{"compound": "tetragonal Ga2AlSbAs2", "space_group": "I-4m2", "method": "PET-OMAD-S (machine-learned potential)", "single-crystal elastic constant C44 [GPa]": 43.95, "Poisson's ratio from the Hill-averaged bulk and shear moduli": 0.261, "theoretical Vickers hardness (Hv, empirical model) [GPa]": 4.998, "longitudinal sound velocity vl (polycrystalline) [km s⁻¹]": 4.558, "polycrystalline shear wave velocity [km s⁻¹]": 2.593, "Debye temperature (elastic) [K]": 295.0}
{"compound": "hexagonal InGaTe3", "space_group": "P6_3/mmc", "method": "DFT (PBE)", "remark": "doubtful", "single-crystal elastic constant C44 [GPa]": 12.02, "Poisson's ratio from the Hill-averaged bulk and shear moduli": 0.418}
{"compound": "rhombohedral ordered In0.5Ga0.5AlO3", "space_group": "R3", "method": "SevenNet-l3i5+D3(BJ) (machine-learned potential)", "single-crystal elastic constant C44 [GPa]": 89.00, "Poisson's ratio from the Hill-averaged bulk and shear moduli": 0.295, "longitudinal sound velocity vl (polycrystalline) [km s⁻¹]": 7.713, "polycrystalline shear wave velocity [km s⁻¹]": 4.161, "Debye temperature (elastic) [K]": 643.6}
{"compound": "LiZnPS4", "space_group": "I-4", "system": "at 0.5 GPa", "method": "MACE-MPA-0+D3(BJ) (machine-learned potential)", "single-crystal elastic constant C44 [GPa]": 24.34, "Poisson's ratio from the Hill-averaged bulk and shear moduli": 0.338, "longitudinal sound velocity vl (polycrystalline) [km s⁻¹]": 4.809, "polycrystalline shear wave velocity [km s⁻¹]": 2.381, "Debye temperature (elastic) [K]": 293.0}
{"compound": "zinc-blende Si0.5Ge0.5", "space_group": "F-43m", "method": "WC", "single-crystal elastic constant C44 [GPa]": 68.56, "Poisson's ratio from the Hill-averaged bulk and shear moduli": 0.220, "theoretical Vickers hardness (Hv, empirical model) [GPa]": 8.510, "longitudinal sound velocity vl (polycrystalline) [km s⁻¹]": 6.343, "polycrystalline shear wave velocity [km s⁻¹]": 3.800, "Debye temperature (elastic) [K]": 450.7}
{"compound": "tetragonal SmLaSb2Te2", "space_group": "P4mm", "method": "PET-OMat-S (machine-learned potential)", "single-crystal elastic constant C44 [GPa]": 3.98, "Poisson's ratio from the Hill-averaged bulk and shear moduli": 0.367}
{"compound": "trigonal LuInGa2O6", "space_group": "P-3m1", "system": "lattice fixed to that of ScInGa2O6", "method": "MACE-MPA-0 (machine-learned potential)", "single-crystal elastic constant C44 [GPa]": 102.7, "Poisson's ratio from the Hill-averaged bulk and shear moduli": 0.322, "longitudinal sound velocity vl (polycrystalline) [km s⁻¹]": 6.247, "polycrystalline shear wave velocity [km s⁻¹]": 3.204, "Debye temperature (elastic) [K]": 470.8}
{"compound": "rhombohedral HgMnSSe", "space_group": "R3m", "method": "PET-OMat-S (machine-learned potential)", "single-crystal elastic constant C44 [GPa]": 1.24, "Poisson's ratio from the Hill-averaged bulk and shear moduli": 0.308}
{"compound": "cubic Li2RuAl", "space_group": "F-43m", "method": "DFT (PBEsol)", "single-crystal elastic constant C44 [GPa]": 66.71, "Poisson's ratio from the Hill-averaged bulk and shear moduli": 0.302, "longitudinal sound velocity vl (polycrystalline) [km s⁻¹]": 5.673, "polycrystalline shear wave velocity [km s⁻¹]": 3.021, "Debye temperature (elastic) [K]": 426.8}
{"compound": "wurtzite HgTe", "method": "DFT (PBE)", "remark": "doubtful", "single-crystal elastic constant C44 [GPa]": 10.32, "Poisson's ratio from the Hill-averaged bulk and shear moduli": 0.336, "longitudinal sound velocity vl (polycrystalline) [km s⁻¹]": 2.615, "polycrystalline shear wave velocity [km s⁻¹]": 1.300, "Debye temperature (elastic) [K]": 130.4, "observed": "HgTe (F-43m): Poisson's ratio = 0.344 (isotropic average of measured elastic constants), longitudinal speed of sound = 2.76 km/s (298 K); HgTe (sphalerite, F-43m): Debye temperature = 144 K (0 K)"}
{"compound": "tetragonal ordered Nb0.75Ta0.25Co3", "space_group": "P4/mmm", "method": "PET-OMat-S (machine-learned potential)", "single-crystal elastic constant C44 [GPa]": 152.3}
{"compound": "tetragonal In2NAs", "space_group": "P-4m2", "method": "DFT-LDA", "single-crystal elastic constant C44 [GPa]": 36.61, "Poisson's ratio from the Hill-averaged bulk and shear moduli": 0.361, "theoretical Vickers hardness (Hv, empirical model) [GPa]": 4.065, "longitudinal sound velocity vl (polycrystalline) [km s⁻¹]": 4.410, "polycrystalline shear wave velocity [km s⁻¹]": 2.058, "Debye temperature (elastic) [K]": 250.8}
{"compound": "double perovskite Cs2AgSbBr6", "space_group": "Fm-3m", "method": "PBE+D3", "single-crystal elastic constant C44 [GPa]": 10.42, "Poisson's ratio from the Hill-averaged bulk and shear moduli": 0.310, "longitudinal sound velocity vl (polycrystalline) [km s⁻¹]": 3.061, "polycrystalline shear wave velocity [km s⁻¹]": 1.607, "Debye temperature (elastic) [K]": 161.6}
{"compound": "rhombohedral ordered Al0.5InGa0.5O3", "space_group": "R3", "method": "MACE-MPA-0+D3(BJ) (machine-learned potential)", "single-crystal elastic constant C44 [GPa]": 79.00, "Poisson's ratio from the Hill-averaged bulk and shear moduli": 0.307, "longitudinal sound velocity vl (polycrystalline) [km s⁻¹]": 6.846, "polycrystalline shear wave velocity [km s⁻¹]": 3.611, "Debye temperature (elastic) [K]": 541.0}
{"compound": "trigonal CsYMoWO8", "space_group": "P3m1", "method": "CHGNet 0.3.0 (machine-learned potential)", "single-crystal elastic constant C44 [GPa]": 6.15, "Poisson's ratio from the Hill-averaged bulk and shear moduli": 0.266, "longitudinal sound velocity vl (polycrystalline) [km s⁻¹]": 2.569, "polycrystalline shear wave velocity [km s⁻¹]": 1.450, "Debye temperature (elastic) [K]": 169.2}
{"compound": "rhombohedral LaIn3B4O12", "space_group": "R32", "method": "SevenNet-l3i5 (machine-learned potential)", "single-crystal elastic constant C44 [GPa]": 32.18}
{"compound": "hexagonal ordered BiIn0.5Ga0.5O3", "space_group": "P-6m2", "method": "MACE-MPA-0 (machine-learned potential)", "single-crystal elastic constant C44 [GPa]": 69.71, "Poisson's ratio from the Hill-averaged bulk and shear moduli": 0.350, "longitudinal sound velocity vl (polycrystalline) [km s⁻¹]": 4.964, "polycrystalline shear wave velocity [km s⁻¹]": 2.384, "Debye temperature (elastic) [K]": 325.6}
{"compound": "GdNaInHg", "space_group": "P4/nmm", "method": "PET-OMat-S (machine-learned potential)", "single-crystal elastic constant C44 [GPa]": 27.01, "Poisson's ratio from the Hill-averaged bulk and shear moduli": 0.290, "longitudinal sound velocity vl (polycrystalline) [km s⁻¹]": 2.829, "polycrystalline shear wave velocity [km s⁻¹]": 1.538, "Debye temperature (elastic) [K]": 171.9}
{"compound": "trigonal LiCu3Sn2", "space_group": "P-3m1", "method": "PET-MAD-S 1.6 (machine-learned potential)", "single-crystal elastic constant C44 [GPa]": 24.52}
{"compound": "trigonal TaWMoN3", "space_group": "P3m1", "method": "PET-MAD-S 1.6 (machine-learned potential)", "single-crystal elastic constant C44 [GPa]": 56.14}
{"compound": "Co2RuSi6", "space_group": "P-3m1", "method": "MACE-MPA-0 (machine-learned potential)", "single-crystal elastic constant C44 [GPa]": 46.85}
{"compound": "trigonal Li2SrMgAsPO8", "space_group": "P3", "method": "MACE-MPA-0 (machine-learned potential)", "single-crystal elastic constant C44 [GPa]": 48.51, "Poisson's ratio from the Hill-averaged bulk and shear moduli": 0.275, "longitudinal sound velocity vl (polycrystalline) [km s⁻¹]": 6.341, "polycrystalline shear wave velocity [km s⁻¹]": 3.535, "Debye temperature (elastic) [K]": 517.6}
{"compound": "rhombohedral ordered LuIn0.5Ga0.5O3", "space_group": "R3", "method": "SevenNet-l3i5 (machine-learned potential)", "single-crystal elastic constant C44 [GPa]": 63.35, "Poisson's ratio from the Hill-averaged bulk and shear moduli": 0.321, "longitudinal sound velocity vl (polycrystalline) [km s⁻¹]": 5.460, "polycrystalline shear wave velocity [km s⁻¹]": 2.806, "Debye temperature (elastic) [K]": 402.1}
{"compound": "rhombohedral Ti2NbVN4", "space_group": "R3m", "method": "MACE-MPA-0 (machine-learned potential)", "single-crystal elastic constant C44 [GPa]": 171.2, "Poisson's ratio from the Hill-averaged bulk and shear moduli": 0.290, "longitudinal sound velocity vl (polycrystalline) [km s⁻¹]": 8.119, "polycrystalline shear wave velocity [km s⁻¹]": 4.417, "Debye temperature (elastic) [K]": 689.0}